Simulation summary

MgZrN2 in R-3m, #166 / PET-OMat-S (machine-learned potential) / average lattice thermal conductivity at room temperature: 14.30 W/(m·K) / κ_lat ⊥ c at room temperature: 16.45 W/(m·K) / c-axis component of the lattice thermal conductivity tensor at room temperature: 10.01 W/(m·K) / average κ_L at room temperature (isotopically pure): 14.73 W/(m·K)
chalcopyrite AgInSe2 in I-42d / PET-MAD-S 1.6+D3(BJ) (machine-learned potential) / average lattice thermal conductivity at room temperature: 0.474 W/(m·K) / κ_lat ⊥ c at room temperature: 0.477 W/(m·K) / c-axis component of the lattice thermal conductivity tensor at room temperature: 0.468 W/(m·K) / average κ_L at room temperature (isotopically pure): 0.475 W/(m·K) [lab value: thermal conductivity = 3 W/(m K) (chalcopyrite, 300 K), thermal conductivity = 3 W/(m K) (298 K)]
GaAl2BP4 in Pmm2, #25 / PET-OMat-S (machine-learned potential) / average lattice thermal conductivity at room temperature: 31.16 W/(m·K) / average κ_L at room temperature (isotopically pure): 31.86 W/(m·K)
ordered CaS0.5Se0.5 in R-3m, #166 / PET-OMAD-S (machine-learned potential) / average lattice thermal conductivity at room temperature: 9.051 W/(m·K) / κ_lat ⊥ c at room temperature: 8.842 W/(m·K) / c-axis component of the lattice thermal conductivity tensor at room temperature: 9.469 W/(m·K) / average κ_L at room temperature (isotopically pure): 9.497 W/(m·K)
CuAu-ordered copper aluminum disulfide, 6 GPa / PET-MAD-S 1.6+D3(BJ) (machine-learned potential) / average lattice thermal conductivity at room temperature: 7.574 W/(m·K) / κ_lat ⊥ c at room temperature: 8.558 W/(m·K) / c-axis component of the lattice thermal conductivity tensor at room temperature: 5.604 W/(m·K) / average κ_L at room temperature (isotopically pure): 7.640 W/(m·K)
CuAsSe in Pnma, #62 / PET-OMat-S (machine-learned potential) / average lattice thermal conductivity at room temperature: 5.382 W/(m·K) / average κ_L at room temperature (isotopically pure): 5.427 W/(m·K)
α-germanium telluride, 1.5 GPa / PET-MAD-S 1.6 (machine-learned potential) / average lattice thermal conductivity at room temperature: 5.738 W/(m·K) / κ_lat ⊥ c at room temperature: 6.324 W/(m·K) / c-axis component of the lattice thermal conductivity tensor at room temperature: 4.566 W/(m·K) / average κ_L at room temperature (isotopically pure): 5.973 W/(m·K) [lab value: GeTe (R3m) at ambient pressure: thermal conductivity = 4.4 W/(m K); GeTe (rhombohedral, R3m): thermal conductivity = 3.37 W/(m K) (polycrystal, 7.8e+20 carriers per cm³, 298 K, lattice part)]
gallium phosphide / DFT-PBEsol (remark: doubtful) / average lattice thermal conductivity at room temperature: 103.0 W/(m·K) / average κ_L at room temperature (isotopically pure): 115.3 W/(m·K) [lab value: thermal conductivity = 75.2 W/(m K) (cubic, 298 K)]
sinoite (disilicon dinitride oxide), -3% isotropic strain within the (010) plane / PET-OMAD-S (machine-learned potential) / average lattice thermal conductivity at room temperature: 62.35 W/(m·K) / average κ_L at room temperature (isotopically pure): 63.17 W/(m·K)
Mg2ZnO3 in P3m1, #156, 12 GPa / DFT-r2SCAN / average lattice thermal conductivity at room temperature: 34.87 W/(m·K) / κ_lat ⊥ c at room temperature: 31.00 W/(m·K) / c-axis component of the lattice thermal conductivity tensor at room temperature: 42.59 W/(m·K) / average κ_L at room temperature (isotopically pure): 36.59 W/(m·K)
ordered Al0.5Ga0.5Sb in R3m, #160, superlattice with 1/1 periodicity / DFT-PBEsol / average lattice thermal conductivity at room temperature: 31.03 W/(m·K) / κ_lat ⊥ c at room temperature: 31.34 W/(m·K) / c-axis component of the lattice thermal conductivity tensor at room temperature: 30.39 W/(m·K) / average κ_L at room temperature (isotopically pure): 31.63 W/(m·K)
InAl3P2As2 in Amm2, #38, ε_[100] = +1.2%, uniaxial / PET-OMat-S (machine-learned potential) / average lattice thermal conductivity at room temperature: 21.96 W/(m·K) / average κ_L at room temperature (isotopically pure): 22.00 W/(m·K)
ordered Zn0.75Hg0.25Se in P-43m, #215 / DFT-r2SCAN / average lattice thermal conductivity at room temperature: 3.075 W/(m·K) / average κ_L at room temperature (isotopically pure): 3.141 W/(m·K)
smithsonite (zinc carbonate), 3 GPa / PET-MAD-S 1.6 (machine-learned potential) / average lattice thermal conductivity at room temperature: 6.269 W/(m·K) / κ_lat ⊥ c at room temperature: 6.028 W/(m·K) / c-axis component of the lattice thermal conductivity tensor at room temperature: 6.752 W/(m·K) / average κ_L at room temperature (isotopically pure): 6.376 W/(m·K) [lab value: ZnCO3 (R-3c): thermal conductivity = 3.31 W/(m K) (polycrystal, 99% dense, 308 K, measured on a machined disk); ZnCO3 (smithsonite, R-3c) at ambient pressure: thermal conductivity = 2.56 W/(m K) (298 K)]
ordered In0.5Ga0.5Sb in P-4m2, #115, superlattice with 4/4 periodicity / DFT-PBEsol / average lattice thermal conductivity at room temperature: 8.362 W/(m·K) / κ_lat ⊥ c at room temperature: 9.407 W/(m·K) / c-axis component of the lattice thermal conductivity tensor at room temperature: 6.270 W/(m·K) / average κ_L at room temperature (isotopically pure): 8.429 W/(m·K) [lab value: In0.5Ga0.5Sb (alloy, F-43m): thermal conductivity = 0.053 W/(cm K) (polycrystal, 300 K)]
CdZn2S2Se in I-4m2, #119, 2 GPa / PET-OMat-S (machine-learned potential) / average lattice thermal conductivity at room temperature: 12.46 W/(m·K) / κ_lat ⊥ c at room temperature: 13.54 W/(m·K) / average κ_L at room temperature (isotopically pure): 13.00 W/(m·K)